Calculations on AlN (space group R3m, rhombohedral) (pressurized to 7.5 GPa) with MEAM (force field) yield a cell volume per atom of 10 A^3/atom. As measured, AlN (P63mc) at ambient pressure has a volume of 10.43 Å³/atom (diffraction).

With r2SCAN+rVV10, we obtain for ZrIr2SSe5 (space group Cm, monoclinic) (pressurized to 4.5 GPa) an electronic density of states near the Fermi level (within about 0.2 eV) of 0.454 states/eV per atom.

Calculations on SiSSe (space group Ima2, orthorhombic) ((010) in-plane biaxial strain of +2%, no out-of-plane cell relaxation) with PET-OMAD-S+D3(BJ) (machine-learned potential) (remark: doubtful: it relaxed to a cell whose proportions differ from the given one's by over 8%; without LO-TO splitting) yield a highest Γ-point phonon frequency of 563 cm⁻¹.

With HSE, we obtain for SrGaAlS4 (space group P4/nbm, tetragonal) a computed band gap Eg of 3.7 eV.